Calculated properties

compound; space group; system; method; remark; result; experiment
IrAl7; #65; -; r²SCAN+D3(BJ)+SOC; -; electronic DOS in a window of about ±0.2 eV centered on the Fermi energy 0.313 states/eV per atom; -
Ti2NbPt; #225; -; r²SCAN+SOC; -; "electronic DOS in a window of about ±0.2 eV centered on the Fermi energy 0.991 states/eV per atom; average Fermi velocity 2.674 10⁵ m/s"; -
Mo3AlNi2; P3m1; -; HSE06 hybrid DFT; -; V/N 14 Å^3/atom; -
copper monoselenide; #59; at the lattice parameters of CuTe; rVV10; without LO-TO splitting; highest phonon wavenumber at q = 0 (without LO–TO splitting) 201 1/cm; unstrained CuSe (hexagonal CuSe, P63/mmc): highest zone-centre phonon = 262 cm⁻¹ (powder, micro-Raman spectroscopy)
Mn; R-3m; at 5 GPa; MEAM (force field); without LO-TO splitting; highest phonon wavenumber at q = 0 (without LO–TO splitting) 227 1/cm; -
BaZn2MgSi2O8; #147; -; r2SCAN meta-GGA; without LO-TO splitting; highest phonon wavenumber at q = 0 (without LO–TO splitting) 963 1/cm; -
potassium hexafluorotantalate(V); #225; at the lattice parameters of TlTaF6; DFT (PBEsol); -; calculated band gap 6.5 eV; -
NaLaRuH6; #216; +4.5% shear deformation between [001] and [110]; r2SCAN meta-GGA; -; static dielectric constant κ 12; -
Sc6Al2CN; Fm-3m; +2.4% uniaxial strain along [111]; r²SCAN+rVV10; -; "electronic DOS in a window of about ±0.2 eV centered on the Fermi energy 0.320 states/eV per atom; strain energy per atom 6.516 meV per atom; uniaxial stress (tension positive) 4.966 GPa"; -
Zr2CoNi; P21/m; at 8 GPa; EAM (force field); doubtful: it relaxed to a cell whose proportions differ from the given one's by over 8%; frequency of the lowest Γ-point optical mode (negative values denote imaginary frequencies) 50.55 1/cm; -
TiV3Mo2Ru2N4; #5; -; r2SCAN meta-GGA; -; formation enthalpy -0.6 eV per atom; -
Fe4ZrSi3; #123; -; HISS; doubtful; calculated Eg (direct) 1.089 eV; -
Zn7Se4S2Te; #8; +1.8% shear deformation between [001] and [010]; r2SCAN meta-GGA; -; calculated band gap 1.4 eV; -
NbMnGa; #107; -; LDA (VWN); -; "electronic DOS in a window of about ±0.2 eV centered on the Fermi energy 1.152 states/eV per atom; average Fermi velocity 1.883 10⁵ m/s; maximum local spin moment 0.000 μ_B"; -
BaMgAu2Zn; #119; -; DFT-LDA; -; V/N 22 Å^3/atom; -
ScVN2; #166; -; HSE06 hybrid DFT; -; "electronic DOS in a window of about ±0.2 eV centered on the Fermi energy 0.322 states/eV per atom; average Fermi velocity 4.532 10⁵ m/s"; -
Na2MnSnCl6; R3; on the lattice of Na2MnSnBr6; rSCAN; -; maximum local spin moment 4.543 μ_B; -
elemental silicon-III; -; biaxially strained by -1% in the (111) plane; DFT-LDA; -; V/N 17 Å^3/atom; unstrained Si (Ia-3): volume = 18.26 Å³/atom (diffraction)
AgCu2AsSe4; #121; -; r2SCAN meta-GGA; -; frequency of the lowest Γ-point optical mode (negative values denote imaginary frequencies) 24.21 1/cm; -
CaFe2O4-type strontium indium oxide; -; -; r2SCAN meta-GGA; -; "lattice parameter along the a axis 9.851 angstrom; lattice constant b 3.276 angstrom; cell parameter along the c axis 11.53 angstrom; ρ 6.806 g cm⁻³; average nearest-neighbour interatomic distance 2.224 angstrom; shortest In nearest-neighbour distance 2.145 angstrom"; a = 9.809, b = 3.265, c = 11.449 Å (diffraction, on the paper's own axes)
HfZr2SSe5; P3m1; -; r²SCAN+D3(BJ); -; V/N 25 Å^3/atom; -
In3As2S; P-3m1; -; PBEsol+SOC; -; electronic DOS in a window of about ±0.2 eV centered on the Fermi energy 0.273 states/eV per atom; -
CaCo2SiSb; #107; biaxially strained by +2.4% in the (001) plane; rMS-RPBEl; -; calculated band gap 0.0 eV; -
HfMoGe; #62; biaxially strained by +1% in the (010) plane; r²SCAN+SOC; -; V/N 17 Å^3/atom; -